First-principles data

Q: What does HSE06@PBE give for tetragonal LiBSiO$_4$ (space group #82) (+1.6% biaxial strain in the (001) plane)?
A: The calculated band gap is 8.35 eV.

Q: What does WC give for rhombohedral W$_4$Mo (space group #166)?
A: The calculated band gap is 0.00 eV.

Q: What does PBEsol+D3(BJ) give for cubic Mg$_2$Si (space group #225) (-0.75% biaxial strain in the (001) plane) (remark: doubtful: the gap is so narrow that the bands may be crossed or inverted)?
A: The calculated band gap is 0.13 eV.
As measured, unstrained Mg2Si (cubic, Fm-3m) has a band gap of 0.77 eV.

Q: What does DFT-PBE give for trigonal HfZr$_2$C$_2$N (space group #156)?
A: The calculated band gap is 0.00 eV.

Q: What does GW (G₀W₀@PBE) give for antifluorite Li2S (space group Fm-3m) (+3% shear strain between [110] and [001])?
A: The calculated band gap is 4.94 eV.

Q: What does PBE0 give for h-ScN (space group P63/mmc)?
A: The calculated band gap is 2.15 eV.
As measured, ScN (Fm-3m) has a band gap of 0.9 eV.

Q: What does DFT-PBE give for NaAu (space group Fd-3m) (on the lattice of NaIn)?
A: The calculated band gap is 0.00 eV.

Q: What does HSE06@PBE give for brucite (MgH$_2$O$_2$)?
A: The calculated band gap is 6.37 eV.

Q: What does DFT-PBEsol give for trigonal GaBPSb (space group #156) (+4.5% biaxial strain in the (0001) plane)?
A: The calculated band gap is 0.21 eV.

Q: What does DFT-PBE give for trigonal ScInGaN$_3$ (space group #156) (+0.75% biaxial strain in the (0001) plane)?
A: The calculated band gap is 1.64 eV.

Q: What does GW (G₀W₀@PBEsol) give for 3C-SiC (at 20 GPa)?
A: The calculated band gap is 2.20 eV.
In experiments on SiC (3C, F-43m) at ambient pressure, the band gap is 2.3 eV (indirect).

Task: estimate the mBJ result for tetragonal InAl$_2$P$_2$As (space group #119).
Answer: calculated band gap 2.26 eV

Q: What does HSEsol give for 2H-SnS$_2$ (-1% biaxial strain in the (0001) plane)?
A: The calculated band gap is 2.12 eV.
Experiment gives unstrained SnS2 (hexagonal, P-3m1) a band gap of 2.3 eV.

Task: estimate the HSE06@PBE result for rhombohedral Li$_8$PbO$_6$ (space group #148).
Answer: calculated band gap 4.03 eV

Q: What does GW (G₀W₀@PBE) give for cubic ZnS (+2.25% shear strain between [001] and [110])?
A: The calculated band gap is 3.32 eV.
Experimentally, unstrained ZnS (β, F-43m) has a band gap of 3.54 eV (300 K).

Task: estimate the GW (G₀W₀@PBE) result for ScAlN2 (space group P3m1) (+2.4% biaxial strain in the (0001) plane).
Answer: calculated band gap 3.81 eV

Task: estimate the GW (G₀W₀@PBE) result for wurtzite GaN (space group #186).
Answer: calculated band gap 3.12 eV
Measurements on it find a band gap of 3.4 eV (wurtzite, at Γ).

Q: What does PW91 give for rock-salt SnAs (space group #225)?
A: The calculated band gap is 0.00 eV.

Q: What does GW (G₀W₀@PBE) give for rutile SnO$_2$ (space group #136)?
A: The calculated band gap is 2.28 eV.
Experiment gives SnO2 (P42/mnm) a band gap of 3.6 eV (300 K, optical).

Q: What does HSE06@PBE give for orthorhombic BaBr$_2$ (space group #62) (on the lattice of BaCl2)?
A: The calculated band gap is 4.97 eV.

Q: What does WC give for trigonal HfNb$_2$CN$_2$ (space group #164)?
A: The calculated band gap is 0.00 eV.

Q: What does DFT-HSE06 give for rutile MgF$_2$ (space group #136) (at 6 GPa)?
A: The calculated band gap is 9.79 eV.
Measurements on MgF2 (P42/mnm) at ambient pressure find an optical gap of 11.8 eV (single crystal, approximate one-photon absorption edge).

Task: estimate the HSE06@PBE result for elpasolite Cs$_2$NaYCl$_6$.
Answer: calculated band gap 6.70 eV

Task: estimate the DFT-PBEsol result for tetragonal Ca$_2$ZnN$_2$ (space group #139) (+1.6% biaxial strain in the (001) plane, other dimensions held).
Answer: calculated band gap 0.76 eV
When unstrained Ca2ZnN2 (crystalline Ca2ZnN2, I4/mmm) is measured, the band gap is 1.6 eV (powder).